Simulation summary

| Compound | Symmetry | Case | experiment | Method | Remark | Result |
|---|---|---|---|---|---|---|
| orthorhombic BiK₄SbO₅ | Amm2 | - | - | SCAN | doubtful: it includes the strain energy of another functional's geometry | formation energy -1.45 eV/atom |
| rhombohedral ordered HgS₀.₂Se₀.₄Te₀.₄ | R3m | - | - | PET-OMAD-S (machine-learned potential) | - | bulk modulus 45 GPa |
| orthorhombic HfZr₂SnO₈ (hafnium zirconium tin oxide) | Amm2 | - | - | GGA-PBEsol | - | lattice constant a 3.557 Å; lattice constant b 7.193 Å; lattice constant c 10.47 Å; density 7.533 g/cm³; mean distance to the nearest neighbour 2.049 Å; shortest distance from Sn to its first shell of neighbours 2.041 Å |
| cubic gold (Au) | Fm3̄m | +4.5% biaxial strain in the (001) plane, other dimensions held | - | r²SCAN | - | density of states within about 0.2 eV of the Fermi level 0.287 states/eV per atom; mean Fermi velocity 13.94 10⁵ m/s |
| MgNb2O6 | P2/c | - | MgNb2O6 (Pbcn): formation enthalpy -2576 kJ/mol, or -2.966 eV/atom (powder, DSC heat of reaction of MgO with Nb2O5) | r²SCAN | doubtful: it includes the strain energy of another functional's geometry | formation energy -2.81 eV/atom |
| monoclinic zirconium dioxide | P2₁/c | +1% uniaxial strain along [001] | - | SevenNet-0 (machine-learned potential) | - | energy relative to the unstrained cell 0.618 meV/atom; uniaxial stress, positive in tension 1.650 GPa |
| orthorhombic Zr₄CN₃ | Cmmm | +1.5% biaxial strain in the (001) plane, other dimensions held | - | GGA-PBEsol | - | density of states within about 0.2 eV of the Fermi level 0.294 states/eV per atom |
| Al7P2As5 | R3m | - | - | GGA-PBE | - | transverse speed of sound in a polycrystal 3.579 km/s; elastic Debye temperature 417.8 K |
| orthorhombic ZrSi₃C₄ | Pmm2 | - | - | rev-vdW-DF2 | - | volume 13.7 Å³/atom |
| 3R beta-indium(III) selenide | - | - | - | LDA | doubtful | density of states within about 0.2 eV of the Fermi level 0.126 states/eV per atom |
| orthorhombic GeSi₂O₆ | C222 | +2% biaxial strain in the (100) plane, other dimensions held | - | LDA | - | mean electron effective mass 0.61 m_e |
| orthorhombic ordered Sn₀.₁₂₅Ge₀.₈₇₅ | Amm2 | -2% uniaxial strain along [100] | - | PET-OMAD-S (machine-learned potential) | - | volume 24.0 Å³/atom |
| InGaPAs | Cm | - | - | GGA-PBE | - | volume 25.0 Å³/atom |
| tetragonal potassium tetrafluoroaluminate (KAlF₄) | I4̄m2 | - | - | SCAN | - | theoretical band gap 7.46 eV |
| hexagonal Mn-Co compound MnCo₃ | P6₃/mmc | - | - | GGA-PBEsol | doubtful: the run may have ended in a false, metastable or unconverged electronic or spin state | density 9.636 g/cm³; mean distance to the nearest neighbour 2.398 Å; lattice constant a 4.866 Å; lattice constant c 3.895 Å; shortest distance from Co to another atom 2.398 Å |
| LuHf2TaO8 | I-4 | - | - | SCAN | - | mean electron effective mass 1.86 m_e |
| NbReS2Se2 | P-6m2 | - | - | LDA | - | density of states within about 0.2 eV of the Fermi level 0.749 states/eV per atom; largest spin moment on one atom 0.000 μB |
| cubic ordered Ge₀.₅Sn₀.₅O₂ | F4̄3m | - | - | GGA-PBEsol | - | density 2.844 g/cm³; lattice constant a 8.417 Å; mean distance from the Sn site to its 4 nearest neighbours 1.904 Å |
| tetragonal Ni-Au-Sn compound Ni₂AuSn | P4/mmm | - | - | LDA | - | formation energy -0.16 eV/atom |
| trigonal ordered Sn₁.₅Ge₀.₅C | P3m1 | - | - | r²SCAN | - | density of states within about 0.4 eV of the Fermi level 0.140 states/eV per atom |
| orthorhombic CoCaB₃O₇ | Cmme | - | - | r²SCAN | - | largest spin moment on one atom 0.000 μB |
| Ti3CN | R-3 | - | - | GGA-PBEsol | - | density of states within about 0.2 eV of the Fermi level 0.723 states/eV per atom |
| orthorhombic ordered In₀.₄Ga₀.₂Al₀.₄Sb | Imm2 | +1.5% shear strain between [010] and [100] | - | TPSS | - | theoretical band gap 0.25 eV |
| InGa5N6 | Cm | -1% biaxial strain in the (001) plane | - | GGA-PBEsol | - | energy relative to the unstrained cell 2.877 meV/atom; mean in-plane stress, positive in tension -3.423 GPa |